Computed values

1. Pr3ErO6 [R-3]: DFT (r2SCAN) (remark: 4f levels left out) theoretical bandgap energy 4.49 eV
2. Mg2BiO4 [C2/m]: QSGW with the vertex vertex-corrected QSGW band gap 1.65 eV, minimum direct band gap from QSGW with vertex corrections 2.51 eV
3. OsNiSb4 [P2/m]: DFT (r2SCAN) (remark: the magnetic order is undecided) maximum local moment m_max 0.38 μ_B, magnetic polarization J 0.00 T, Fermi-level spin polarization magnitude 0.00 %, FM stabilisation energy against the most favourable competing order -1 meV per magnetic atom
4. BiAgNa [P-6m2]: DFT (r2SCAN) theoretical bandgap energy 0.00 eV
5. Ca16GeMo15O48 [P-1]: r²SCAN+U magnetic moment per atom 0.03 μB per atom
6. Na2UTiO6 [P21/c], (010) surface: DFT (r2SCAN) γ_surf 0.84 J m-2
7. MnSc2O4 [Fd-3m], neutral O vacancy, O-rich: r²SCAN+U defect formation enthalpy ΔHf 6.76 eV
8. Pt3Pa(10-10) slab [P63/mmc]: DFT (r2SCAN) γ_surf 1.60 J m-2
9. Ga9Pd2Ca3(012) slab [Immm]: r²SCAN+rVV10 γ_surf 1.18 J m-2
10. Sc4BiTe3 [P-6m2]: r²SCAN+rVV10 shear modulus 40 GPa, Young's modulus 99 GPa
11. SrAl2O4 [P21]: the study of doping limits (r²SCAN, against HSE06's band edges) CBM energy minus n-type Fermi-level pinning energy -0.35 eV
12. Zn2ZrMg [P4/mmm]: r²SCAN+rVV10 bulk modulus 91 GPa
13. YBa3O4 [C2/m]: DFT (r2SCAN) magnetic moment per atom 0.00 μB per atom
14. Be2TeSe [I-42d]: hybrid DFT (HSE06) theoretical minimum direct energy gap 2.95 eV, theoretical band gap including spin-orbit coupling 2.74 eV
15. GaHf2Ge(012) slab [P21/m]: DFT (r2SCAN) work function Φ 4.40 eV
16. Ruddlesden-Popper Al2La2SrO7: hybrid DFT (HSE06) theoretical minimum direct energy gap 4.68 eV, theoretical band gap including spin-orbit coupling 4.38 eV
17. Co4PrB(11-22) slab [P6/mmm]: RPBE oxygen adsorption energy calculated with the RPBE functional -1.36 eV
18. Ca4Ta6O19 [I23], temperature: 300: PET-OMAD, anharmonic (SCPH), on a structure that the potential relaxed and DFT didn't minimum static SCPH frequency in the supercell at 300 K with a machine-learning interatomic potential 30 cm⁻¹, SCPH static frequency of the lowest cell-doubling phonon at 300 K with an MLIP 30 cm⁻¹, static SCPH frequency of the lowest zone-center optical mode (when polar) at 300 K using an MLIP 47 cm⁻¹, degree of anharmonicity at 300 K with zero-point vibrations included (SCPH, ML potential) 0.26, MLIP-based SCPH lattice vibrational free energy at 300 K 32.8 meV atom⁻¹, dynamical stabilization temperature (SCPH, machine-learned potential) 0.0 K
19. Pd5CuSe8 [C2/m]: DFT (r2SCAN) shear modulus 21 GPa, Young's modulus 58 GPa
20. SnI4 [P21/c]: r²SCAN+rVV10 theoretical bandgap energy 2.05 eV [experiment: SnI4 (Pa-3): optical gap 2.6 eV (film, UV-vis absorption)]
21. NbAg2KSe4 [Ama2]: r²SCAN+rVV10 ρ 4.75 g/cc, formation energy with respect to competing phases 21 meV atom⁻¹, cohesive energy Ec 3.84 eV/atom
22. Ni2Si3 [P63/mmc], interstitial H: DFT (r2SCAN) H binding energy (one added atom) -0.90 eV, effective volume of one added hydrogen atom 4.8 Å3, net cell magnetic moment change ΔM for one added H atom 0.00 μ_B
23. double perovskite BiSmSr2O6: hybrid DFT (HSE06) (remark: 4f levels left out) theoretical minimum direct energy gap 4.11 eV, theoretical band gap including spin-orbit coupling 3.82 eV
24. (CH7N4)(C3H2O5N5) [P-1]: r²SCAN+rVV10 cell volume per atom 8.7 Å³ per atom [experiment: volume 9.14 Å³/atom (150 K, diffraction)]
25. zinc-blende InSb(110) slab [F-43m]: r²SCAN+rVV10 ionization energy 4.73 eV [experiment: ionisation energy 4.84 eV (single crystal, (110) face, 1x1 surface)]
26. Pb4Mn4Ce3(101) slab [Immm]: RPBE oxygen adsorption energy calculated with the RPBE functional -2.25 eV, nitrogen adsorption energy calculated with the RPBE functional -1.78 eV, RPBE adsorption energy of N relative to that of O 0.471 eV
27. ilmenite-type TiZnO3, Li(i) center: the study of a defect (r²SCAN, against HSE06's band edges) E_form (mid-gap Fermi level, growth conditions favoring the defect) 0.15 eV, lithium interstitial defect formation energy relative to the pure element, with the Fermi level at midgap -1.92 eV
28. BiTa3O9 [P21/m]: DFT (r2SCAN) ε∞ (r2SCAN) 5.51
29. Zn3Au2Sr3(021) slab [Cmcm]: DFT (r2SCAN) work function Φ 2.70 eV
30. Ge2TcSi21O48 [P1]: DFT (r2SCAN) shear modulus 37 GPa, Young's modulus 85 GPa
31. W2B [I4/mcm], (103) surface: RPBE work function Φ 4.51 eV
32. Zn2Cu4La [Pnma]: r²SCAN+rVV10 magnetic moment per atom 0.00 μB per atom